Simulation summary

r2SCAN gives hexagonal PdCaP in No. 187 a volume of 19.9 Å³ per atom.
r2SCAN+rVV10 predicts that orthorhombic NbOBr₃ in No. 40 has a volume of 27.9 Å³ per atom.
r2SCAN predicts that cubic Ni₂MgAs in No. 225 has a volume of 12.7 Å³ per atom.
PBEsol gives trigonal AgTeSe in No. 164 a volume of 22.9 Å³ per atom.
r2SCAN+rVV10 predicts that rhombohedral Sn₃BiAgTe₅ in No. 160 has a volume of 30.8 Å³ per atom.
r2SCAN predicts that hexagonal Rh₅Y in No. 191 has a volume of 16.7 Å³ per atom. As measured, it has a volume of 16.38 Å³/atom (diffraction).
PBE gives cubic Pd₂YLi in No. 225 a volume of 18.5 Å³ per atom.
HSE06 predicts that Mg7H12F2 in Cm has a volume of 15.4 Å³ per atom.
r2SCAN predicts that trigonal AlZn₂K₂As₃ in No. 156 has a volume of 24.8 Å³ per atom.
LDA predicts that tetragonal CuYOSe in No. 129 has a volume of 15.3 Å³ per atom.
r2SCAN+rVV10 gives hexagonal CuSr₂LiAs₂ in No. 187 a volume of 22.6 Å³ per atom.
r2SCAN+rVV10 predicts that tetragonal KTeS in No. 122 has a volume of 32.5 Å³ per atom.
r2SCAN+D4 gives orthorhombic YTeBr in No. 59 a volume of 35.2 Å³ per atom.
r2SCAN predicts that trigonal CuLuTeSe in No. 156 has a volume of 24.4 Å³ per atom.
r2SCAN predicts that cubic TaAlBa₂O₆ in No. 225 has a volume of 12.7 Å³ per atom.
r2SCAN predicts that rhombohedral Y₅CaAs₄ in No. 166 has a volume of 28.5 Å³ per atom.